half-Heusler PdZrGe was studied in DFT-r2SCAN, where its volume equals 19 Å³/atom.
SbTe2 [C2/m] was studied in r2SCAN+rVV10, where its volume equals 34 Å³/atom.
Within DFT-r2SCAN, Cs4Hf3O9 [P2_1/m] is found to have a volume of 20 Å³/atom.
NbB2 [I4_1/amd] was studied in DFT (LDA), where its volume equals 9 Å³/atom.
As measured, MgNaH3 (Pnma) has a volume of 11.38 Å³/atom (diffraction). Within DFT-r2SCAN, MgNaH3 [Pnma] is found to have a volume of 11 Å³/atom.
Within r2SCAN+U, MoBO4 [I4_1/amd] is found to have a volume of 9 Å³/atom.
When AgZr3 (P4/mmm) is measured, the volume is 20.78 Å³/atom (diffraction). AgZr3 [P6_3/mmc] was studied in r2SCAN+rVV10, where its volume equals 21 Å³/atom.
Ti8CN4 [P-4m2] was studied in DFT-r2SCAN, where its volume equals 12 Å³/atom.
Within DFT-r2SCAN, SnHfO4 [P2/c] is found to have a volume of 12 Å³/atom.
Within r2SCAN+rVV10, Tl2GeTe4 [Pnma] is found to have a volume of 33 Å³/atom.
ordered HgW1.5Mo0.5Se3S [R-3m] was studied in r2SCAN+rVV10, where its volume equals 21 Å³/atom.
HfAu2MgS4 [C2/c] was studied in HSEsol, where its volume equals 22 Å³/atom.
ZnY2BaTe5 [I4/mcm] was studied in DFT-r2SCAN, where its volume equals 31 Å³/atom.
Within r2SCAN+rVV10, Li5SrMgBi2Sb [R3m] is found to have a volume of 23 Å³/atom.
Within DFT-r2SCAN, ordered Hf0.75Zr0.25O2 [P-42m] is found to have a volume of 11 Å³/atom.
As measured, BeH2 (Ibam) has a volume of 8.09 Å³/atom (diffraction). Within rev-vdW-DF2, BeH2 [Cmce] is found to have a volume of 6 Å³/atom.
Within DFT-r2SCAN, AlGaCo [Pnma] is found to have a volume of 15 Å³/atom.
NiRaO3 [P6_3/mmc] was studied in r2SCAN+U, where its volume equals 14 Å³/atom.
NbZr2Sc5P8 [R3m] was studied in DFT-r2SCAN, where its volume equals 18 Å³/atom.
Within r2SCAN+U, WInO4 [Cmmm] is found to have a volume of 12 Å³/atom.
Ti3Sr3O8 [Pmma] was studied in DFT-r2SCAN, where its volume equals 13 Å³/atom.
Ta2Si4O13 [P321] was studied in DFT-r2SCAN, where its volume equals 16 Å³/atom.
Al3InZnAs4Se [Cm] was studied in DFT-HSE06, where its volume equals 24 Å³/atom.
CuCsGeSe3 [P4cc] was studied in DFT-HSE06, where its volume equals 33 Å³/atom.
Ta3Li3OS2F12 [Cc] was studied in r2SCANh, where its volume equals 17 Å³/atom.
Within HSEsol, SnCs2I2Cl4 [I4/mmm] is found to have a volume of 35 Å³/atom.
Within DFT-r2SCAN, CaSnWO6 [P312] is found to have a volume of 13 Å³/atom.
GaSiSbTe [R3m] was studied in HSE06+D3, where its volume equals 28 Å³/atom.
LiNiAsO4 [P4122] was studied in r2SCAN+U, where its volume equals 10 Å³/atom.
NdTeSe [P4/nmm] was studied in r2SCAN+rVV10, where its volume equals 28 Å³/atom.
ordered In0.25Ga0.75 [Pm-3m] was studied in rev-vdW-DF2, where its volume equals 21 Å³/atom.
Within DFT-r2SCAN, AlTiIr2 [I4/mmm] is found to have a volume of 14 Å³/atom.